SrCd2UO6 (space group R3)
functional: r2SCAN shifted to the HSE06 gap
refractive index at long wavelengths: 2.00
electronic permittivity: 4.01
refractive index at 589 nm: 2.05
birefringence at long wavelengths: 0.033
birefringence at 589 nm: 0.037
Abbe number: 27

triclinic C$_7$H$_5$O$_2$Cl (space group P-1)
functional: r2SCAN
r2SCAN gap without the coupling: 3.47 eV

monoclinic ordered Sr$_{0.5}$Ca$_{0.5}$N (space group C2/m)
functional: r2SCAN
mean Bader basin volume (Sr): 20.2 Å³
mean Bader basin volume (Ca): 16.3 Å³
mean Bader basin volume (N): 21.5 Å³

Cs2Na2ThO4 (space group C2/m)
functional: r2SCAN
computed band gap: 2.78 eV

monoclinic IrMgBi$_2$O$_6$ (space group P2$_1$/c)
functional: r2SCAN
electrons per atom (filled shells, Bi 6s): 1.8
band centre from the Fermi level (filled shells, Bi 6s): -9.60 eV
electrons per atom (filled shells, Bi 6p): 1.3
band centre from the Fermi level (filled shells, Bi 6p): -4.93 eV
electrons per atom (filled shells, Ir 5d): 6.7
band centre from the Fermi level (filled shells, Ir 5d): -3.54 eV

tetragonal Cd$_2$K$_3$Cl$_2$F$_5$ (space group I4/mmm)
functional: r2SCAN + SOC
valence spin splitting: 0.00 meV
valence spin splitting coefficient α: 0.00 eV Å
conduction spin splitting: 0.00 meV
conduction spin splitting coefficient α: 0.00 eV Å

Ba2Pd4PtSb3 (space group P-4m2)
functional: r2SCAN
width of hyperbolic range: 0.00 eV
mean interband ε2 from 800 to 2500 nm: 24

orthorhombic Sn$_3$Ga$_3$Y$_2$ (space group Pmmm)
functional: r2SCAN
interband ε2 (0.5 eV): 79
interband ε2 (0.75 eV): 61
interband ε2 (1 eV): 55
interband ε2 (1.25 eV): 45
interband ε2 (1.5 eV): 39
interband ε2 (2 eV): 28

orthorhombic Al$_5$GaNi$_6$ (space group Cmmm)
functional: r2SCAN
reflectance (450 nm): 48 %
reflectance (550 nm): 35 %
reflectance (633 nm): 31 %
reflectance (650 nm): 32 %

tetragonal BiAgSrF$_6$ (space group P4$_2$nm)
functional: r2SCAN shifted to the HSE06 gap + SOC
refractive index at 589 nm (across c): 1.60
refractive index at 589 nm (along c): 1.64

tetragonal Al$_2$AuPdBa (space group P4/nmm)
functional: r2SCAN
unscreened plasma energy of free electrons: 4.42 eV
least unscreened plasma energy over polarisations: 3.15 eV
lowest plasmon: 11.34 eV
plasmonic quality −ε1/ε2 at 633 nm: 0.82
sunlight absorbed by an opaque piece: 34 %
daylight through a 10 nm film: 33 %

galenobismutite (Bi$_2$PbS$_4$)
functional: r2SCAN+rVV10
volume: 25.0 Å³/atom
expt.: volume 25.19 Å³/atom (diffraction)